Calculated properties

Calculations on calcite-type InBO3 in R-3c with r2SCAN yield a volume of 10.5 Å³/atom. In experiments on InBO3 (R-3c), the volume is 10.36 Å³/atom (296 K, diffraction). Calculations on antiperovskite Ti₃InN (biaxially strained by -2% in the (001) plane) with r²SCAN+D3(BJ)-ATM+SOC yield a volume of 14.4 Å³/atom.